Computed values

LiTaRhTl in #216 by PET-OMat-S+D3(BJ) (machine-learned potential) → formation energy -0.17 eV per atom
B6PAs3Sb2 in #156 by WC (remark: doubtful: it includes the strain energy of another functional's geometry) → formation energy 0.11 eV per atom
CH7N7O4 in #7 by r2SCAN+D4 → volume 9.0 Å³ per atom; vs lab value: volume 9.59 Å³/atom (293 K, diffraction)
RuCu2O5 in #107, -1.6% (001) biaxial strain by rev-vdW-DF2 → strain normal to the (001) plane 2.280 %
Hf2Zr2RuRh3 in #1 by vdW-DF3-opt2 (remark: doubtful: it includes the strain energy of another functional's geometry) → energy relative to the Amm2 order with 40% unlike pairs 25.27 meV/atom
Sc4AsTe4 in #12 by DFT-PBEsol → bulk modulus 54 GPa
CV2 in #60, pressure: 10 GPa by DFT (r2SCAN) → volume 10.4 Å³ per atom; vs lab value: CV2 (Pbcn) at ambient pressure: volume 10.99 Å³/atom (diffraction)
C7H3ClN2O2 in P-1, at 1.5 GPa by r2SCAN+D3(BJ) → volume 11.1 Å³ per atom; vs lab value: C7H3ClN2O2 (P-1) at ambient pressure: volume 12.91 Å³/atom (294 K, diffraction)
InLiO2 in #194 by AM05 → formation energy -1.63 eV per atom
HfSiO4 in Pmmm by MACE-MPA-0+D3(BJ) (machine-learned potential) → volume 10.3 Å³ per atom; vs lab value: HfSiO4 (I41/amd): volume 10.73 Å³/atom (diffraction)
TaWSn2S8 in #156, fixed TaWV2S8 cell by rVV10 → density of states within about 0.4 eV of the Fermi level 0.333 states/eV per atom, elastic constant C11 214.1 GPa, elastic constant C12 78.72 GPa, elastic constant C33 87.37 GPa, Poisson's ratio (Hill average) 0.374
Sb2Te3, 2D slab by DFT-PBEsol → ionization energy 4.84 eV
C6F8O4 in #2, pressure: 6 GPa by rVV10 → lowest optical phonon at the zone centre (negative if imaginary) 82.92 cm⁻¹
Fe3Pt5CoNi in #6 by DFT-PBEsol → volume 13.2 Å³ per atom
TiMo3SSe7 in Cm, at 1 GPa by rev-vdW-DF2 → density of states within about 0.4 eV of the Fermi level 0.378 states/eV per atom
GeBi2Te4 in #166 by vdW-DF-C09 → computed smallest direct gap 0.476 eV; vs lab value: band gap 0.18 eV